According to r2SCAN meta-GGA, CsCu$_4$P$_3$ [R$\bar{3}$m] has a formation energy of -0.15 eV/atom. At the HSE06 hybrid DFT level, YMn2Ge2 [I4/mmm] shows a density of states within about 0.4 eV of the Fermi level of 0.246 states/eV per atom, a spin polarisation near the Fermi level of -26.30 % and a largest spin moment on one atom of 4.164 μB. As measured, it has an ordered moment of 2.23 μB (for Mn, 2 K, neutron powder diffraction). According to PET-OMAD-S (machine-learned potential), Ir2CuAl [P4/mmm] has a bulk modulus of 232 GPa. According to HSE06 hybrid DFT, Ti$_3$Ag [Pm$\bar{3}$n] has a formation energy of 0.08 eV/atom.